| compound | space group | system | functional | mean atomic volume [Å³ per atom] | experiment |
|---|---|---|---|---|---|
| ordered W0.25Mo0.75C | P63/mmc, #194 | +2.4% (0001) biaxial strain | r²SCAN | 10.9 | - |
| ordered CaSiS1.5Te1.5 | C2/m, #12 | - | rev-vdW-DF2 | 24.5 | - |
| LaRu4P12 | Im-3, #204 | under uniaxial strain of +1% in the [001] direction | r²SCAN | 15.6 | - |
| Al4Sb3P | P-43m | -2% biaxial strain in the (001) plane | PET-OMat-S+D3(BJ) (machine-learned potential) | 26.1 | - |
| BaLi2S2 | P-3m1, #164 | - | MACE-MPA-0 (machine-learned potential) | 23.2 | - |
| Mn7FeNi8 | Fmmm, #69 | - | GGA-PBE | 12.3 | - |
| WTeMoO9 | P3m1, #156 | - | CHGNet 0.3.0 (machine-learned potential) | 14.2 | - |
| Na2PbO2 | C2/c | - | GGA-PBE | 20.4 | - |
| Sc2InN3 | P-3m1 | -2.4% biaxial strain in the (0001) plane | PET-MAD-S 1.6 (machine-learned potential) | 11.3 | - |
| rock-salt CdS | Fm-3m | - | r²SCAN | 20.3 | CdS (F-43m): volume 24.81 Å³/atom (diffraction) |
| Ca2Sc2CAs2 | P-6m2, #187 | - | GGA-PBE | 23.5 | - |
| ordered W0.2Mo0.8 | I4/m, #87 | +1% (100) biaxial strain | LDA | 15.3 | - |